DFT results

LuInGa2O6 [P-3m1] was studied in DFT (r2SCAN), where its second-order elastic constant C<sub>13</sub> equals 149.4 GPa, its second-order elastic constant C<sub>33</sub> equals 284.9 GPa, its second-order elastic constant C<sub>44</sub> equals 108.4 GPa, its ν (Hill average) equals 0.312, its longitudinal acoustic velocity (polycrystalline average) equals 6.404 km/s and its polycrystalline transverse sound velocity equals 3.346 km/s.

Ca<sub>3</sub>Cu<sub>2</sub>NiSn<sub>3</sub> [Imm2] was studied in DFT (PBE), where its formation energy from the elements equals -0.47 eV per atom.

Sr<sub>2</sub>HfSnO<sub>6</sub> [P4/mmm] was studied in DFT (r2SCAN) (remark: doubtful: it includes the strain energy of another functional's geometry), where its formation energy from the elements equals -3.13 eV per atom.

Within PET-MAD-S 1.6 (machine-learned potential), a nanosheet of TiReS<sub>4</sub> is found to have a formation energy from the elements of -1.01 eV per atom.

Within r2SCAN+rVV10, Sc2InGaO6 [P-6m2] (remark: doubtful) is found to have a directionally averaged hole effective mass (harmonic mean) of 1.214 m_0.

Within DFT (PBE), ZrTi<sub>2</sub>VC<sub>4</sub> [Pmmm] (-2.4% equibiaxial strain in (001)) is found to have an average volume per atom of 10.2 Å³/atom.

Ca2TiSiO6 [P4/mmm] was studied in DFT (PBEsol), where its computed bandgap equals 1.75 eV.

Within DFT (PBEsol), LiMg<sub>2</sub> [P6<sub>3</sub>/mmc] is found to have an average volume per atom of 21.2 Å³/atom.

4H-zinc sulfide (-1.6% equibiaxial strain in (0001)) was studied in PET-MAD-S 1.6 (machine-learned potential), where its average volume per atom equals 19.2 Å³/atom. As measured, unstrained ZnS (4-layer polytype, P63mc) has a volume of 19.81 Å³/atom (diffraction).

InScO<sub>3</sub> [Cm] was studied in DFT (PBEsol), where its crystal density equals 5.488 g/cc, its mean NN distance equals 2.056 Å, its lattice parameter a equals 12.03 Å, its cell parameter along the b axis equals 3.217 Å, its c-axis lattice parameter equals 6.791 Å and its conventional-cell β equals 106.8 deg.

ordered Sn<sub>0.5</sub>Ge<sub>0.25</sub>Si<sub>0.25</sub> [Cm] (uniaxial strain ∥ [100]: +1.6%) was studied in DFT (PBE), where its maximum distance from Si to its first-shell neighbors equals 2.665 Å and its mean transverse strain ε<sub>trans</sub> equals -0.326 %.

LiFeF<sub>4</sub> [I4<sub>1</sub>/amd] (5 GPa) was studied in DFT (PBEsol) (remark: not the ground state), where its maximum local spin moment equals 4.132 μB.

Hg<sub>2</sub>NBr (bromide of Millon's base) [R3m] (8 GPa) was studied in PBE+D3(BJ) (remark: without LO-TO splitting), where its highest phonon wavenumber at q = 0 (without LO–TO splitting) equals 476 cm⁻¹.

RuNi<sub>3</sub>Si<sub>8</sub> [P4/mmm] was studied in DFT (PBEsol), where its average volume per atom equals 13.4 Å³/atom.

ordered In<sub>0.8</sub>Al<sub>0.2</sub>P [Cm] (uniaxial ε_[010] = -2.25%, ε<sub>⊥</sub> = 0) was studied in PBEsol+D3(BJ), where its directionally averaged hole effective mass (harmonic mean) equals 0.203 m_0.

A sheet of InGaSe2 was studied in DFT (PBEsol), where its computed bandgap equals 1.63 eV.